[r2SCAN+rVV10] Gd6FeCl10 [P-1, No. 2]: atomic volume = 27.4 Å3/atom
[DFT (r2SCAN)] Ba2LaCu5S6 [C2/m, No. 12]: atomic volume = 20.9 Å3/atom
[r2SCAN+U+rVV10] Fe(HF2)F2 [C2/c, No. 15]: atomic volume = 10.6 Å3/atom
[r2SCAN+U] Ra4CeMn3O12 [R-3m, No. 166]: atomic volume = 14.6 Å3/atom
[r2SCAN+U] Li2VF5 [C2/c, No. 15]: atomic volume = 10.4 Å3/atom
[r2SCAN+rVV10] RaLa2ZnS5 [I4/mcm, No. 140]: atomic volume = 24.4 Å3/atom
[r2SCAN+rVV10] CsRb2InAs2 [Ibam, No. 72]: atomic volume = 37.7 Å3/atom
[r2SCAN+U] Ca2NiIO6 [P21/c, No. 14]: atomic volume = 12.0 Å3/atom
[DFT (r2SCAN)] Y4Ga2Sn5 [P2/m, No. 10]: atomic volume = 25.2 Å3/atom
[r2SCAN+rVV10] Sn5Sb4Te [Immm]: atomic volume = 28.9 Å3/atom
[DFT (r2SCAN)] TiTaCo2Ir2Zn2 [P-4m2, No. 115]: atomic volume = 13.7 Å3/atom
[DFT (r2SCAN)] Ca2RhZn3 [P63/mmc, No. 194]: atomic volume = 18.7 Å3/atom
[DFT (r2SCAN)] Mo2IrB2 [Immm, No. 71]: atomic volume = 11.3 Å3/atom [lab value: Mo2IrB2 (Pnnm): volume = 11.20 Å³/atom (diffraction)]
[DFT (r2SCAN)] Zr3Rh2PtAl3 [P-62m, No. 189]: atomic volume = 17.4 Å3/atom
[r2SCAN+rVV10] HgInSBr [P3m1, No. 156]: atomic volume = 28.1 Å3/atom
[r2SCAN+rVV10] C18H16Cl2 [P-1, No. 2]: atomic volume = 9.7 Å3/atom [lab value: volume = 10.13 Å³/atom (113 K, diffraction)]
[DFT (r2SCAN)] LuSnSbO6 [P312, No. 149]: atomic volume = 12.7 Å3/atom
[DFT (r2SCAN)] SrSc5Al3 [P63/mcm, No. 193]: atomic volume = 23.1 Å3/atom
[r2SCAN+rVV10] C9H10ClNO3 [Cc, No. 9]: atomic volume = 9.2 Å3/atom [lab value: volume = 9.85 Å³/atom (293 K, diffraction)]
[r2SCAN+rVV10] C6H2ClLi2N9 [P1]: atomic volume = 10.5 Å3/atom
[DFT (r2SCAN)] SrPdZn2In [Imm2, No. 44]: atomic volume = 21.8 Å3/atom
[DFT (r2SCAN)] Ti5NbRu6 [Immm]: atomic volume = 14.6 Å3/atom
[DFT (r2SCAN)] Sc3Au2Zn [P4/mmm, No. 123]: atomic volume = 19.1 Å3/atom
[DFT (r2SCAN)] ZnPtPuO6 [P-31c, No. 163]: atomic volume = 11.9 Å3/atom